CeAg2Ge2 (I4/mmm): theory against experiment

### Band gap
| source | value | notes |
|---|---|---|
| r2SCAN | 0.00 eV | calculated |
| LDA (VWN) | 0.00 eV | calculated |
| AM05 | 0.00 eV | calculated |
| PBEsol | 0.00 eV | calculated |
| lab | 0 eV | metallic, no gap |

### Lattice constant c
| source | value | notes |
|---|---|---|
| PBEsol | 10.9 Å | calculated |
| lab | 10.973 Å | tetragonal ThCr2Si2-type, 300 K, powder XRD |